Simulation summary

monoclinic Cr3Fe2Bi3Pb4O16 in C2, temperature: 300 by Boltzmann equation in PET-OMat, on a structure that the potential relaxed and DFT didn't (remark: without scattering by spins) → κph,b (300 K, MLIP + BTE) 0.93 W/mK, lattice thermal conductivity along [001] at room temperature obtained by solving the BTE with MLIP force constants 0.60 W/mK
orthorhombic SnZnAg2Te2S2 in Fmm2 by HSEsol → net magnetic moment μ 0.00 Bohr magnetons per atom
hexagonal ScTe in P6_3/mmc by r2SCAN+rVV10 → cell volume per atom 25.1 A^3/atom; vs expt.: volume 24.71 Å³/atom (293 K, diffraction)
tetragonal Bi2AgSm in P4/nmm by isotropic Eliashberg theory in r2SCAN → Tc obtained from the isotropic Eliashberg equations with the r²SCAN functional 0.1 K
rhombohedral Bi2S3 in R-3m by r2SCAN+rVV10 → mass density 6.52 g/cm^3, energy relative to competing phases 33 meV atom⁻¹, E_coh 3.29 eV atom⁻¹; vs expt.: Bi2S3 (Pnma): cohesive energy 2.89 eV per atom (heats of formation); Bi2S3 (bismuthinite, Pnma): density 6.78 g/cm³
tetragonal Zn4IrNi3 in P4/mmm by r2SCAN meta-GGA → 300 K resistivity of 8-nm-wide square nanowires calculated with the r²SCAN functional 21.5 micro-ohm cm
orthorhombic AuCs2 in Pbcn by r2SCAN meta-GGA (remark: the magnetic order is undecided) → net magnetic moment μ 0.19 Bohr magnetons per atom
tetragonal Al2LiAsS2 in I-4m2, temperature: 300 by r2SCAN meta-GGA → lattice contribution to the thermal conductivity at room temperature, maximized over direction (Boltzmann equation, r2SCAN functional) 44.86 W/mK, direction-averaged phonon thermal conductivity of the isotopically pure crystal at room temperature from the Boltzmann transport equation with r2SCAN 34.48 W/mK, relative weight of four-phonon processes in the scattering of heat-conducting phonons at room temperature (r2SCAN Boltzmann transport) 10.5 %, Λ at κ_cum/κL = 0.5 (r2SCAN phonon BTE, 300 K) 154.7 nm, BTE-calculated LTC along the a axis at room temperature using r2SCAN 44.86 W/mK, lattice thermal cond. κ_latt ∥ b (T = 300 K, r2SCAN, Boltzmann eq.) 44.86 W/mK
trigonal Sr9O7 in P-3m1 by r2SCAN+rVV10 → formation energy -2.60 eV atom⁻¹
monoclinic Ca2O2F2 in C2/m by BSE on r2SCAN → O K-edge XLD 15.23 Mb, Bethe-Salpeter exciton binding energy Eb of the first O 1s absorption peak 5.1 eV
monoclinic Os3Y2Ge5 in C2/c by r2SCAN meta-GGA → theoretical band gap 0.00 eV
tetragonal MnSr8Ge in P4/nmm by r2SCAN meta-GGA → formation energy -0.18 eV atom⁻¹
Cs14Rb4O7 in P-3, (01-11) surface by r2SCAN meta-GGA (remark: perhaps lowered by a distortion) → surface energy σ 0.13 J m-2
Zn2GeS4 in I-42m by an optimally tuned hybrid (PBE-based) → tuned amount of Fock exchange in the short range 29.3 %, WF spread Ω for the orbital used to tune the hybrid 2.03 Å²
SrGe7N10 in Pc by HSE06 hybrid DFT → net magnetic moment μ 0.00 Bohr magnetons per atom
tetragonal NiRb2F5 in P4/mmm by r2SCAN+U → shear elastic modulus 16 GPa, Young's modulus 41 GPa